Computed values

Within revTPSS, a 2D sheet of Ge2O3 is found to have a valence band maximum below the vacuum level of 6.03 eV.

Within WC, the (11-20) surface of trigonal BaZrPd2Sb2 (barium zirconium palladium antimonide) (#164) (4.6 Å thick film) is found to have a valence band maximum below the vacuum level of 3.88 eV.

The (11-20) surface of Be2HgZnTe4 (P3m1) (10.4 Å film) was studied in vdW-DF3-opt1, where its valence band maximum below the vacuum level equals 5.18 eV.

Within PBEsol, the (110) surface of tetragonal RuNbO4 (ruthenium niobium oxide) (#109) (4.8 Å thick film) is found to have a valence band maximum below the vacuum level of 6.59 eV.

The (100) surface of tetragonal ZnLaPO (#129) (6.0 Å thick film) was studied in r2SCAN+rVV10, where its valence band maximum below the vacuum level equals 3.89 eV.

A (001) thin film of NaP (sodium phosphide) (with a thickness of about 10 Å) was studied in PBEsol, where its valence band maximum below the vacuum level equals 2.66 eV.

Within TASK, the (010) surface of monoclinic SnSr2O2S2 (#12) (9.5 Å thick film) is found to have a valence band maximum below the vacuum level of 3.54 eV.

Experiment gives WS2 (R3m) an ionisation energy of 5.74 eV (film, 1 layer). Within rev-vdW-DF2, a sheet of 2H-WS2 (P63/mmc) (2 layers) is found to have a valence band maximum below the vacuum level of 5.55 eV.

Within rVV10, a 2D sheet of orthorhombic ordered GaTe0.5Se0.5 (#62) (1 layer thick) is found to have a valence band maximum below the vacuum level of 5.62 eV.

Within HISS, the (11-20) surface of trigonal ordered BaCd0.5Zn0.5OS (#156) (8.2 Å thick film) is found to have a valence band maximum below the vacuum level of 5.48 eV.

Within GAM, the (010) surface of ZnWO4 (P21/c) (7.0 Å film) is found to have a valence band maximum below the vacuum level of 7.09 eV.

The (010) surface of monoclinic Ti2Se3 (titanium selenide) (#11) (7.0 Å thick film) was studied in r²SCAN, where its valence band maximum below the vacuum level equals 5.00 eV.